Computed values

Pd3PtSe4S4 (P-1) by MACE-MPA-0 (machine-learned potential) (remark: doubtful: it relaxed to a cell whose proportions differ from the given one's by over 8%) -> Hill shear modulus 18.41 GPa, Hill-averaged Young's modulus 45.38 GPa, highest zone-center phonon frequency of the computed cell 363.6 cm-1, enthalpy of mixing ΔH_mix from the P21/c end members PdSeS and PtSeS -3.022 meV/atom, Hill-averaged Poisson ratio 0.233, speed of sound (longitudinal, polycrystalline) 3.060 km s⁻¹
InGa4P3As2 (Cm) by DFT (PBE) -> cell parameter a 6.959 Å, b-axis lattice constant 4.018 Å, length of lattice vector c 16.66 Å
CdInAlO4 (R3m), V_In[0], 28-atom supercell, referenced to the pure elements by PET-OMat-S+D3(BJ) (machine-learned potential) -> formation energy E_f 8.37 eV
Mg5ZnO6 (C2/m) by vdW-DF2 -> computed minimum direct energy gap 4.192 eV
PbCdSSe (R3m), In_Pb, 1 of 7 replaced by DFT (r2SCAN) (remark: doubtful) -> ΔE_sub 0.69 eV
Ba2As2Se5 (P2_1), V_As[0] (site 1 of 4), calculated in a cell of 36 atoms by DFT (PBE) (remark: doubtful: the moment doesn't fit the electron count, so bands are partly filled on this k-mesh) -> net spin magnetic moment per cell 0.862 Bohr magnetons, largest local magnetic moment (spin contribution) 0.125 Bohr magnetons
Mn3Ti2NbP6 (P-31m) by SevenNet-0 (machine-learned potential) -> E_form -0.81 eV per atom
KScO2 (R-3m), (11-20) surface, 8.0 Å film by hybrid DFT (HSE06) -> computed Eg 3.52 eV
CaCo2As2, thin film exposing the (101) face, ~7 Å thick, indexed on the ordered crystal's axes, outermost As replaced by Sb by SCAN -> workfunction 4.52 eV
Mg2CdHgTe4 (Cm), (010) face, 4.7 Å slab by HSE06@PBE -> E_vac − E_CBM 3.28 eV
Mo4SSe7 (Pm), V_Se[0] (site 2 of 7), 24-atom supercell, referenced to the pure elements by DFT (PBEsol) (remark: doubtful: it includes the strain energy of another functional's geometry) -> formation energy E_f 2.98 eV
cuprite (Cu2O), (111) face, 9.8 Å slab by DFT (PBE) -> VBM depth below vacuum 4.91 eV; vs observed: ionisation energy 5.78 eV ((111) face, 90 K, 6 eV laser photoemission)
Nb4W8TaMo (Amm2) by PET-OMat-S (machine-learned potential) -> polycrystalline shear wave velocity 2.433 km s⁻¹, Debye characteristic temperature from elastic data 317.5 K
Pt4SSe7, vanadium dopant on a Pt site (site 1 of 3) in a sheet, 1 of 8 replaced by DFT (PBEsol) (remark: doubtful) -> VBM depth below vacuum 5.04 eV
L12 Pd3Au by DFT (PBEsol) -> bulk modulus 198 GPa
C (R-3m), 2D slab, 1-layer-thick film by r2SCAN+rVV10 -> workfunction 4.31 eV; vs observed: C (graphene, P63/mmc): work function 4.6 eV (monolayer)